Calculated properties

HfNbC2 [P-6m2], (11-20) surface, 6.4 Å film by PBE → work function 3.71 eV
PbSn₄Te₅ [I4/mmm], neutral missing Sn atom (VSn) (site 2 of 2), 30-site supercell by r2SCAN → calculated widest gap near the Fermi level 0.469 eV, calculated gap between filled and empty levels 0.000 eV
SiSSe, Bi-on-Se substitution (BiSe) in a sheet, 1 out of 12 by PBE → lattice constant a 3.401 Å, height between the outermost atoms 3.288 Å, mean distance from the doped site to its 3 nearest neighbours 2.859 Å, change in area per atom -0.234 %
Hg4SeTe3 [Cm] by PBE → calculated band gap 0.00 eV
CuAu-type NaBi, neutral interstitial Bi (Biᵢ), 32-site supercell by WC → density of states within about 0.4 eV of the Fermi level 0.383 states/eV per atom
ordered In₀.₅Ga₀.₅Se [P3m1], ultrathin sheet, 1 monolayer by r2SCAN+D3(BJ) → hole mass (harmonic mean over directions) 3.104 m_e
matlockite-type BaFI by PBE → volume 30.4 Å³ per atom [expt.: volume = 28.74 Å³/atom (diffraction)]
Ta₂Si, film, in (101) orientation,, ~10 Å thick, outermost Si replaced by Pb by PBEsol → calculated band gap 0.00 eV
Ti₄C₃N [R3̄m], O-on-N substitution (ON), 1 out of 4 by PBE → lattice constant a 3.055 Å, lattice constant c 29.85 Å, mean distance from the doped site to its 6 nearest neighbours 2.220 Å, change in volume per atom 0.323 %
CoNiSi4 [R-3m], (11-20) surface, 7.5 Å film by PBEsol → surface energy 1.76 J/m²
(112̄0) FeCo₂ surface [P6̄m2], 7.3 Å slab by rev-vdW-DF2 → density of states within about 0.2 eV of the Fermi level 0.977 states/eV per atom, spin polarisation near the Fermi level -61.49 %, largest spin moment on one atom 2.885 μB
ordered TlGaSe₀.₅Te₁.₅ [Pma2] by r2SCAN (remark: doubtful: it includes the strain energy of another functional's geometry) → formation energy -0.49 eV per atom